Calculated properties

Cu3Au-type Pt$_3$Ti (+2.4% biaxial strain in the (001) plane) was studied in DFT-PBEsol (remark: without LO-TO splitting), where its highest optical phonon frequency at Γ equals 174 cm-1.
Ba$_2$O$_6$SnTi in Pmm2 (-2% biaxial strain in the (001) plane) was studied in DFT-PBE (remark: without LO-TO splitting), where its highest optical phonon frequency at Γ equals 731 cm-1.
Within PET-OMat-S (machine-learned potential), Ag$_2$AlBa in R$\bar{3}$m (remark: without LO-TO splitting) is found to have a highest optical phonon frequency at Γ of 229 cm-1.
MnNi$_3$ in Pm$\bar{3}$m (on the lattice of Be3Mn) was studied in PET-OMat-S (machine-learned potential) (remark: without LO-TO splitting), where its highest optical phonon frequency at Γ equals 463 cm-1.
Within DFT-PBE, Al2NP in P3m1 (at 15 GPa) (remark: without LO-TO splitting) is found to have a highest optical phonon frequency at Γ of 779 cm-1.
AlB$_3$N$_2$P$_2$ in P3m1 was studied in PET-OMat-S (machine-learned potential) (remark: without LO-TO splitting), where its highest optical phonon frequency at Γ equals 919 cm-1.
chalcopyrite As$_2$CdSi in I$\bar{4}$2d was studied in DFT-PBE (remark: without LO-TO splitting), where its highest optical phonon frequency at Γ equals 368 cm-1.
Within GFN1-xTB (tight binding), BN in F-43m (-1.5% uniaxial strain along [111]) (remark: without LO-TO splitting) is found to have a highest optical phonon frequency at Γ of 1046 cm-1. When unstrained BN (zinc blende, F-43m) is measured, the highest zone-centre phonon is 1055 cm⁻¹ (UV Raman).
O$_3$PbZr in P4mm (on the lattice of PbTiO3) was studied in rev-vdW-DF2 (remark: without LO-TO splitting), where its highest optical phonon frequency at Γ equals 723 cm-1.
Within PET-OMat-S (machine-learned potential), CrO$_9$W$_2$ in Cmmm (remark: without LO-TO splitting) is found to have a highest optical phonon frequency at Γ of 871 cm-1.
Within MACE-MPA-0 (machine-learned potential), dhcp Ag (remark: without LO-TO splitting) is found to have a highest optical phonon frequency at Γ of 146 cm-1.
wurtzite HgSe (on the lattice of CdSe) was studied in DFT-PBE (remark: without LO-TO splitting), where its highest optical phonon frequency at Γ equals 174 cm-1. Experiment gives unstrained HgSe (F-43m) a highest zone-centre phonon of 133 cm⁻¹ (90 K, Raman scattering).
GaInSe$_2$ in R3m (at 6 GPa) was studied in rVV10 (remark: without LO-TO splitting), where its highest optical phonon frequency at Γ equals 277 cm-1.
PtRb$_2$S$_2$ in Immm (-1.2% uniaxial strain along [100]) was studied in DFT-PBE (remark: without LO-TO splitting), where its highest optical phonon frequency at Γ equals 334 cm-1.
Within DFT (LDA), AlB$_2$N$_3$ in P6$_3$mc (+1% biaxial strain in the (0001) plane) (remark: without LO-TO splitting) is found to have a highest optical phonon frequency at Γ of 1248 cm-1.
IrPtSi$_2$ in Pm was studied in PET-OMat-S (machine-learned potential) (remark: without LO-TO splitting), where its highest optical phonon frequency at Γ equals 434 cm-1.